K2 O6 Ru1 Zr1 (Fm3̄m, no. 225)
functional: TM
remark: doubtful: a missing or small moment may come from starting with too little spin, or none
computed band gap: 0.00 eV

C4 Hf2 Mo1 Si1 (P3m1, no. 156), [11̄00] axis strained uniaxially by +1.5%
functional: AM05
volume: 13.5 Å³ per atom

NiNbVO6 (P1)
functional: BEEF-vdW
largest spin moment on one atom: 1.582 μB

NiAs-type platinum monobismuthide
functional: PET-OMat-S (machine-learned potential)
volume: 23.8 Å³ per atom
observed: volume 22.13 Å³/atom (diffraction)

Ta2Ti3CN4 (P-6m2)
functional: DFT (r2SCAN)
density of states within about 0.2 eV of the Fermi level: 0.328 states/eV per atom
spin polarisation near the Fermi level: 3.10 %
largest spin moment on one atom: 0.639 μB

Fe1 Ru3 Sc4 (Im3̄m, no. 229)
functional: MACE-MPA-0 (machine-learned potential)
formation energy: -0.42 eV per atom

F8 Hg1 Sb2 (C2/m, no. 12)
functional: DFT (PBEsol)
hole mass (harmonic mean over directions): 1.815 m_e
highest zone-centre vibration of the computed cell: 519.7 cm⁻¹

NiCu2Al (P4/mmm)
functional: EAM (force field)
remark: without LO-TO splitting
highest zone-center phonon frequency: 300 cm⁻¹

Ca2Sc6O (Fm-3m)
functional: DFT (PBEsol)
computed band gap: 0.00 eV

Mg5 Pd1 (P4/mmm, no. 123)
functional: hybrid DFT (HSE06)
computed band gap: 0.00 eV

CsKLi2Sn2S4 (Cm)
functional: hybrid DFT (HSE06)
remark: without LO-TO splitting
highest zone-center phonon frequency: 446 cm⁻¹

C1 Nb1 Zr2 (Cmcm, no. 63), +3% (010) biaxial strain
functional: mBEEF
computed band gap: 0.00 eV